Calculated properties

Formula, Symmetry, Case, Theory, Remark, Result, measured
AgCuNiSn, R-3m, "neutral Sn vacancy (next to 2 Cu and 6 Ni), 32-atom cell", HSE06, -, N(E) within ~0.4 eV of EF 0.290 states/eV per atom, -
Ru4Ir(10-11) slab, "R-3m, No. 166", film thickness 6.9 Å, r²SCAN+SOC, -, WF 4.7 eV, -
HfZr2(10-10) slab, "P6/mmm, No. 191", film thickness 4.3 Å, r2SCAN, -, N(E) within ~0.2 eV of EF 1.566 states/eV per atom, -
Zn3GaAlN4, "Cc, No. 9", "Ge substituting for Al (GeAl), dopant: Ge, 25%", HSE06, -, theoretical maximum bandgap in the neighbourhood of the Fermi energy 1.673 eV; theoretical E_LUMO − E_HOMO 0.000 eV, -
GdPd2In, Fm-3m, -, PBEsol, -, atomic volume 19 Å³ per atom, volume = 19.27 Å³/atom (diffraction)
LiCdInSe3, "Cm, No. 8", -, rMS-RPBEl, -, hole effective mass mh* harmonically averaged over directions 0.456 m₀, -
TiRhAs(110) slab, "F-43m, No. 216", film thickness 8.2 Å, HSE06, -, ionization potential (IP) 4.4 eV, -
RhSe2O8, C2/m, -, HSE06+D3(BJ), -, magnetization M 0.1 μ_B/atom, -
Rb2NbO3F, -, "(100)-oriented film, approx. thickness 10 Å, Na instead of the outermost Rb", HSEsol, -, EA 3.4 eV, -
BaCo2Ga3, Cmcm, -, MS-PBEl, -, N(E) within ~0.4 eV of EF 0.700 states/eV per atom, -
Sc2Bi2TeSe, "P4mm, No. 99", -, PBEsol, -, N(E) within ~0.4 eV of EF 0.339 states/eV per atom; ΔE_mix vs. P4/nmm ScBiTe and P4/nmm ScBiSe 21.91 meV atom⁻¹, -
Pd5SnP, "P4/mmm, No. 123", -, r2SCAN, -, N(E) within ~0.4 eV of EF 0.394 states/eV per atom, -
Te2Se, -, sheet, PBEsol, doubtful, EA 4.9 eV, -
GeSeTe, P21/m, "sheet, 2 layers", r2SCAN, -, N(E) within ~0.2 eV of EF 0.043 states/eV per atom, -
Mg2PdSn2(001) slab, "I4_1/amd, No. 141", film thickness 4.9 Å, HISS, -, theoretical energy gap 0.0 eV, -
CaIrIn4, Pmma, -, LDA, -, N(E) within ~0.4 eV of EF 0.273 states/eV per atom, -
Y2Cu3GaGe4, "C222, No. 21", "Ag substituting for Cu (AgCu) (4-fold site), substituted fraction x = 1/9", r2SCAN, -, N(E) within ~0.4 eV of EF 0.207 states/eV per atom, -
KNaSmTaO5, P4/nmm, "(100) surface, 8.5 Å film", r2SCAN, -, specific surface energy 0.8 J m⁻², -
CaCu4Zn4(101) slab, "I4/m, No. 87", film thickness 7.6 Å, r2SCAN, -, specific surface energy 1.2 J m⁻², -
Au3InAl, "P2_1/m, No. 11", -, HSE06, -, theoretical energy gap 0.0 eV, -
Sc8Nb12Ge11As, "Imm2, No. 44", -, r2SCAN, -, a 10.82 Å; lattice constant b 13.65 Å; c-axis lattice parameter 7.782 Å, -
URuSb, "P-62m, No. 189", "Pt substituting for Ru (PtRu) (next to 3 Sb and 6 U), substituted fraction x = 1/9", PBEsol, -, N(E) within ~0.4 eV of EF 1.974 states/eV per atom; spin polarisation in the vicinity of the Fermi level 70.70 %; total magnetic moment per cell 20.15 μB; largest single-site spin moment (m_max) 1.935 μB, -
ScTiO(110) slab, "P4/nmm, No. 129", film thickness 8.9 Å, MS0, -, N(E) within ~0.2 eV of EF 0.754 states/eV per atom, -
Fe3Al4(100) slab, "I4/mmm, No. 139", film thickness 7.4 Å, HISS, -, theoretical energy gap 0.0 eV, -
GeC, P2/m, "neutral Ge vacancy (site 1 of 2), 32-atom cell", GFN1-xTB (tight binding), -, theoretical E_LUMO − E_HOMO 0.119 eV, -
TiRh2Al8, "Immm, No. 71", "neutral vacant Al site (VAl) (next to 8 Al, 2 Rh and 2 Ti), 33-atom cell, μi = μi(pure element)", r2SCAN, -, formation enthalpy 1.8 eV, -
CaMg5P4(11-20) slab, "P-3m1, No. 164", film thickness 8.4 Å, r²SCAN+D4, -, EA 2.8 eV, -
Ba3SrCu2Si4O14, "Cm, No. 8", -, r2SCAN, -, S-wave velocity of the polycrystalline material 3.129 km s⁻¹; Debye temperature from elastic wave velocities 422.7 K, -
Hf3TaNi2, Fmm2, -, BEEF-vdW, -, N(E) within ~0.2 eV of EF 0.860 states/eV per atom, -
Ru2CuO6, "P4_2/mnm, No. 136", "neutral H in an interstitial position (H(i)), 36-atom supercell", HSE06, "doubtful: the run may have ended in a false, metastable or unconverged electronic or spin state", N(E) within ~0.4 eV of EF 0.385 states/eV per atom, -
LiPd2, "Fd-3m, No. 227", "Au substituting for Li (AuLi), substituted fraction x = 1/8", LAK, doubtful: it includes the strain energy of another functional's geometry, ΔE_sub 0.8 eV, -
MgCdHgS3, -, "(010) film, about 8 Å thick ({100} on the underlying tetragonal axes)", HSE06, -, ionization potential (IP) 6.5 eV, -